Simulation summary

- Mg2CuPt3Zn6 intermetallic [Imm2]: DFT (PBEsol) DOS within ~0.4 eV of EF 0.328 states/eV per atom, G_Hill 46.69 GPa, Young's modulus (Voigt–Reuss–Hill average) 124.0 GPa, highest zone-center phonon frequency of the computed cell 304.1 cm-1, ΔE_mix vs. P6/mmm MgPt2Zn3 and P6/mmm MgCu2Zn3 -16.47 meV/atom, Voigt-Reuss-Hill Poisson ratio ν_VRH 0.329
- WIr2Rh intermetallic [Cmcm]: DFT (r2SCAN) DOS within ~0.4 eV of EF 0.606 states/eV per atom, highest zone-center phonon frequency of the computed cell 225.2 cm-1, ΔE_mix vs. P63/mmc WIr3 and P63/mmc WRh3 -7.360 meV/atom
- Fe2CoNi intermetallic [F222]: DFT (r2SCAN) DOS within ~0.4 eV of EF 0.737 states/eV per atom, spin polarisation of the electronic states near the Fermi level -64.92 %, maximum local spin moment 2.965 μB
- CuSn [P2/m]: hybrid DFT (HSE06) DOS within ~0.4 eV of EF 0.312 states/eV per atom
- scandium gallium zirconium nitride Sc2GaZr3N6 [C2/m]: hybrid DFT (HSE06) DOS within ~0.4 eV of EF 0.187 states/eV per atom, highest zone-center phonon frequency of the computed cell 577.3 cm-1, ΔE_mix vs. P4/mmm ScZrN2 and P4/mmm GaZrN2 15.92 meV/atom
- D0c AlPt3: hybrid DFT (HSE06) DOS within ~0.4 eV of EF 0.389 states/eV per atom
- θ-manganese mononitride [I4/mmm], under biaxial strain of +0.8% in the (001) plane: DFT (PBEsol) DOS within ~0.4 eV of EF 0.517 states/eV per atom, highest zone-center phonon frequency of the computed cell 527.0 cm-1, maximum local spin moment 2.795 μB, strain-induced change in total energy 1.797 meV/atom, mean biaxial stress (tension positive) 3.935 GPa [experiment: unstrained MnN (theta-MnN, tetragonally distorted NaCl type, I4/mmm): ordered moment 3.3 μB (for Mn, 300 K, neutron powder diffraction)]
- In3Zr6C2As [Cm]: DFT (PBEsol) DOS within ~0.4 eV of EF 0.501 states/eV per atom, G_Hill 66.97 GPa, Young's modulus (Voigt–Reuss–Hill average) 167.4 GPa, highest zone-center phonon frequency of the computed cell 545.4 cm-1, ΔE_mix vs. R3m Zr2InAs and R3m Zr2InC 56.17 meV/atom, Voigt-Reuss-Hill Poisson ratio ν_VRH 0.249
- TaW3Se4Te4 [Pmm2]: rMGGAC DOS within ~0.4 eV of EF 0.223 states/eV per atom
- CaDyIr2Al intermetallic [C2]: HSE12s DOS within ~0.4 eV of EF 0.367 states/eV per atom, spin polarisation of the electronic states near the Fermi level -2.05 %, maximum local spin moment 5.081 μB
- Hf4CoMg [P4/mmm]: DFT (PBEsol) DOS within ~0.4 eV of EF 0.745 states/eV per atom, spin polarisation of the electronic states near the Fermi level -4.27 %, highest zone-center phonon frequency of the computed cell 245.3 cm-1, maximum local spin moment 0.409 μB
- LuTi2Ga4 intermetallic [I4/mmm]: hybrid DFT (HSE06) DOS within ~0.4 eV of EF 0.514 states/eV per atom
- ZrMoS4 [Pm]: rVV10 DOS within ~0.4 eV of EF 0.614 states/eV per atom, highest zone-center phonon frequency of the computed cell 367.8 cm-1
- tantalum niobium silicide Ta2NbSi [Ama2]: HSE12s DOS within ~0.4 eV of EF 0.803 states/eV per atom, highest zone-center phonon frequency of the computed cell 266.9 cm-1
- Ag10PtAu [Fmmm], -1.5% biaxial strain in the (100) plane: DFT (r2SCAN) DOS within ~0.4 eV of EF 0.256 states/eV per atom, strain-induced change in total energy 3.655 meV/atom, mean biaxial stress (tension positive) -2.390 GPa
- Pb5SnSi4Ge2 [Cm]: DFT (r2SCAN) DOS within ~0.4 eV of EF 0.085 states/eV per atom, highest zone-center phonon frequency of the computed cell 362.2 cm-1, ΔE_mix vs. Imm2 Sn3Si2Ge and Imm2 Pb3Si2Ge 12.30 meV/atom
- AlAu2Cu9 intermetallic [P-3m1]: DFT (PBEsol) DOS within ~0.4 eV of EF 0.318 states/eV per atom
- 9R-BaRuO3 [R-3m], -1.6% uniaxial strain along [0001]: hybrid DFT (HSE06) DOS within ~0.4 eV of EF 0.349 states/eV per atom, strain-induced change in total energy 2.563 meV/atom, uniaxial stress (+ tensile, − compressive) -3.844 GPa
- Hg4SiGe3Te4 [P3m1]: DFT (LDA) (remark: doubtful) DOS within ~0.4 eV of EF 0.205 states/eV per atom
- Sn2CdTe2Se [C2]: vdW-DF3-opt2 DOS within ~0.4 eV of EF 0.204 states/eV per atom
- Zr7NbPd2 intermetallic [Amm2]: DFT (r2SCAN) DOS within ~0.4 eV of EF 1.093 states/eV per atom, highest zone-center phonon frequency of the computed cell 215.3 cm-1
- FePb intermetallic [Cmmm]: HISS DOS within ~0.4 eV of EF 0.302 states/eV per atom, spin polarisation of the electronic states near the Fermi level 8.80 %, maximum local spin moment 3.137 μB
- Sc3RuAl2 intermetallic [P4/mmm]: DFT (PBEsol) DOS within ~0.4 eV of EF 0.400 states/eV per atom
- Nb6Pt3CuNi2 [C2/m], at 5 GPa: DFT (PBEsol) DOS within ~0.4 eV of EF 0.665 states/eV per atom
- NbNS [P21/c]: r2SCAN+D3(BJ)-ATM DOS within ~0.4 eV of EF 0.345 states/eV per atom
- HgCd3Sb4As4 [R3m], under biaxial strain of +3% in the (0001) plane: r2SCAN-L DOS within ~0.4 eV of EF 0.323 states/eV per atom, mean biaxial stress (tension positive) 1.565 GPa
- barium strontium niobium oxide BaSrNb2O6 [Fm-3m]: DFT (PBEsol) DOS within ~0.4 eV of EF 0.241 states/eV per atom, G_Hill 93.10 GPa, Young's modulus (Voigt–Reuss–Hill average) 239.8 GPa, highest zone-center phonon frequency of the computed cell 737.0 cm-1, Voigt-Reuss-Hill Poisson ratio ν_VRH 0.288, speed of sound (longitudinal, polycrystalline) 7.017 km/s
- Re2Ta2S7Se [P3m1]: rVV10 DOS within ~0.4 eV of EF 0.730 states/eV per atom, spin polarisation of the electronic states near the Fermi level 6.68 %, G_Hill 19.22 GPa, Young's modulus (Voigt–Reuss–Hill average) 50.77 GPa, second-order elastic constant C11 111.3 GPa, second-order elastic constant C12 62.08 GPa
- Ba5SrZn2 [I4/mmm]: r2SCAN+SOC DOS within ~0.4 eV of EF 1.114 states/eV per atom, ΔE_mix vs. P4/mmm Sr3Zn and P4/mmm Ba3Zn -6.265 meV/atom
- Ge11C5 [P3m1]: vdW-DF-cx DOS within ~0.4 eV of EF 0.172 states/eV per atom
- Sc4Zn3CdSn4 [Imm2]: hybrid DFT (HSE06) DOS within ~0.4 eV of EF 0.343 states/eV per atom
- vanadium diboride [P63/mmc]: DFT (r2SCAN) DOS within ~0.4 eV of EF 0.210 states/eV per atom